formula  symmetry  method  result  experiment
DyHg2  No. 191  r²SCAN  atomic volume 24 Å³ per atom  volume 23.27 Å³/atom (diffraction)
HgI2Cl  No. 1  r²SCAN+rVV10  closest Hg–Cl contact distance 2.34 Å; closest Hg–I contact distance 2.61 Å; nearest-neighbour spacing d(I–I) 2.77 Å  -
CoSnF4  No. 2  r²SCAN+U  formation energy per atom -2.4 eV atom⁻¹  -
WP4O12  C2/c  r²SCAN+U  B/G 1.63; longitudinal sound velocity vL 5.25 km s⁻¹; shear wave velocity 3.05 km s⁻¹; Debye sound velocity vD 3.38 km s⁻¹; Debye temperature TD 421 K; lower limit of lattice thermal conductivity 1.1 W/m-K  -
Tl3VCl6  P21/c  r²SCAN+U+rVV10 shifted to the HSE06 gap  calculated absorption onset relative to the band gap 0.14 eV; direct absorption onset at α = 10 μm⁻¹ 4.53 eV; optical absorption coefficient for vertical transitions at a wavelength of 589 nm 0.00 per μm; ideal solar conversion efficiency of a 0.5 micron thick PV cell without phonon-assisted absorption 7.2 %  -
AgCrZrS4  No. 10  r²SCAN  electron effective mass m* 0.61 m₀  -
Mg2Pd3Al9  No. 15  r²SCAN  average atomic basin volume of magnesium from Bader analysis 6.5 Å³; average atomic basin volume of palladium from Bader analysis 33.9 Å³; average atomic basin volume of aluminum from Bader analysis 12.7 Å³  -
Sc4SeS3  P63/mmc  r²SCAN  Sc 3d projected DOS at the Fermi level (states/eV per Sc atom) 0.74; Se 4p projected DOS at the Fermi level (states/eV per Se atom) 0.042; S 3p projected DOS at the Fermi level (states/eV per S atom) 0.043  -